We ran DFT-PBEsol on CeGa (space group Cmcm) (under biaxial strain of +2% in the (001) plane) and found that its volume is 24.7 Å3/atom.
We ran hybrid DFT (HSE06) on RhSnTe (space group P21/c) (under 1 GPa) and found that its volume is 21.9 Å3/atom.
We ran DFT-PBEsol on SrO2 (space group Pnma) and found that its volume is 17.0 Å3/atom. Experimentally, SrO2 (I4/mmm) has a volume of 13.76 Å³/atom (diffraction).
When L12 Ni3Sn is calculated with PET-OMat-S (machine-learned potential), the volume is 12.9 Å3/atom. Experimentally, it has a volume of 13.03 Å³/atom (diffraction).
When Hf3TiS4Se4 (space group P-3m1) (+0.5% biaxial strain in the (0001) plane) is calculated with r2SCAN+D3(BJ), the volume is 23.0 Å3/atom.
We ran MACE-MPA-0 (machine-learned potential) on Cd2Au2AsSb (space group P3m1) and found that its volume is 23.1 Å3/atom.
When tetragonal perovskite SrSnO3 is calculated with r2SCAN+D3(BJ), the volume is 13.2 Å3/atom. When SrSnO3 (Pnma) is measured, the volume is 13.13 Å³/atom (diffraction).
We ran PET-OMat-S (machine-learned potential) on α-Sr2CrO4 (space group I4/mmm) and found that its volume is 13.5 Å3/atom. Experiment gives Sr2CrO4 (Pna21) a volume of 14.80 Å³/atom (diffraction).
When TlRhS2 (space group R3m) is calculated with DFT-PBEsol, the volume is 19.7 Å3/atom.
When CoAg2Al2 (space group R3m) ((0001)-layered antiferromagnetic order) is calculated with DFT-PBEsol, the volume is 14.7 Å3/atom.
When Pd4Cu3Ge (space group I4/mmm) (under biaxial strain of -1.2% in the (001) plane) is calculated with DFT (r2SCAN), the volume is 13.4 Å3/atom.
We ran DFT (r2SCAN) on IrCuNi2Al4 (space group R-3m) and found that its volume is 12.5 Å3/atom.
We ran DFT-PBEsol on AuAlTi2O6 (space group P4/mmm) (at 12 GPa) and found that its volume is 10.3 Å3/atom.
When Ta3Co5 (space group Cmmm) (uniaxial [010] strain of -2.4%) is calculated with EAM (force field) (remark: doubtful: it relaxed to a cell whose proportions differ from the given one's by over 8%), the volume is 13.0 Å3/atom.
We ran DFT-PBEsol on V3WCN2 (space group Imm2) and found that its volume is 9.8 Å3/atom.
When Sc2Ti3N4 (space group P-3m1) (under biaxial strain of -1% in the (0001) plane) is calculated with DFT-PBEsol, the volume is 10.8 Å3/atom.
When ferroelectric KH2PO4 is calculated with hybrid DFT (HSE06), the volume is 12.4 Å3/atom. In the lab, KH2PO4 (Fdd2) shows a volume of 11.85 Å³/atom (diffraction).
When LaCdIn2Al4 (space group P4/mmm) is calculated with MS2, the volume is 23.0 Å3/atom.
We ran MACE-MPA-0 (machine-learned potential) on α-NbO2 and found that its volume is 12.2 Å3/atom. As measured, it has a volume of 11.72 Å³/atom (diffraction).
We ran DFT-PBEsol on Na3BrI2 (space group Imm2) and found that its volume is 40.8 Å3/atom.
We ran DFT-PBEsol on In4N2PAs (space group Pmm2) and found that its volume is 20.6 Å3/atom.
When Na2InGaSe4 (space group Amm2) is calculated with DFT (r2SCAN), the volume is 28.5 Å3/atom.
We ran SevenNet-l3i5 (machine-learned potential) on CrRh4NiAl2 (space group P4/mmm) and found that its volume is 13.4 Å3/atom.
When Ca2Sr2SiGe (space group P-4m2) (under 1.5 GPa) is calculated with DFT (r2SCAN), the volume is 32.6 Å3/atom.
We ran PET-OMat-S (machine-learned potential) on Ti2Fe (space group I4/mmm) and found that its volume is 14.1 Å3/atom.
We ran PBE+U on CoZn2Se2O9 (space group P21/m) and found that its volume is 14.1 Å3/atom.
When Sr3Al2In4 (space group C2/m) is calculated with PET-OMat-S (machine-learned potential), the volume is 29.7 Å3/atom.
When HfZrTi2S4Se4 (space group C2/m) is calculated with rVV10, the volume is 22.8 Å3/atom.
We ran DFT (r2SCAN) on AgCuZnSiTe4 (space group I-4) and found that its volume is 28.1 Å3/atom.
We ran DFT (r2SCAN) on Sb2Te3 (space group I41md) (remark: doubtful: it relaxed to a cell whose proportions differ from the given one's by over 8%) and found that its volume is 41.1 Å3/atom. As measured, Sb2Te3 (R-3m) has a volume of 31.97 Å³/atom (302 K, diffraction).
When TaVPt2Se8 (space group P-1) is calculated with rVV10, the volume is 22.7 Å3/atom.
We ran DFT-PBEsol on YScAu2Si2 (space group P3m1) (under 4 GPa) and found that its volume is 17.9 Å3/atom.